{"compound": "hexagonal NaAlPH", "space_group": "P63mc", "system": "neutral copper interstitial, cell size N_atoms = 72", "method": "HSE06", "remark": "doubtful: the k-mesh, or the interpolation on it, may be too coarse", "theoretical largest E_g near the Fermi energy [eV]": 2.733}
{"compound": "monoclinic intermetallic NbPd5", "space_group": "C2/m", "system": "platinum on the palladium site (site 2 of 3), 5% Pt substitution", "method": "PBEsol", "DOS within ~0.4 eV of E_F [states/eV per atom]": 0.793}
{"compound": "orthorhombic intermetallic Mg2CdY3Cu3", "space_group": "Amm2", "method": "PET-MAD-S 1.6 (machine-learned potential)", "formation energy from the elements [eV per atom]": -0.3}
{"compound": "monoclinic Lu2Ge2O7", "space_group": "C2/m", "system": "nitrogen on the oxygen site (site 3 of 3), substitution level 1/21", "method": "CAM-B3LYP", "theoretical largest E_g near the Fermi energy [eV]": 6.356, "theoretical HOMO-LUMO gap [eV]": 6.356, "total magnetic moment per cell [Bohr magnetons]": 1, "largest local spin magnetic moment μ_spin [Bohr magnetons]": 0.664}
{"compound": "orthorhombic silver oxide Ag2O3", "space_group": "Fdd2", "method": "SevenNet-l3i5 (machine-learned potential)", "mean atomic volume [Å³ per atom]": 13, "experiment": "volume = 12.36 Å³/atom (diffraction)"}
{"compound": "tetragonal intermetallic CaAu4Cd2(100) surface", "space_group": "I4/mmm", "system": "10.6 Å thick", "method": "PBEsol", "work function [eV]": 4.6}
{"compound": "hexagonal intermetallic Ba4SrIn6", "space_group": "P-6m2", "method": "rev-vdW-DF2", "DOS within ~0.4 eV of E_F [states/eV per atom]": 0.699}
{"compound": "triclinic indium gallium aluminum arsenide In4GaAl2As7", "space_group": "P1", "system": "neutral arsenic vacancy defect (site 3 of 7), 28-atom supercell, referenced to the pure elements", "method": "HSE06", "remark": "doubtful: it includes the strain energy of another functional's geometry", "E_form [eV]": 3.9}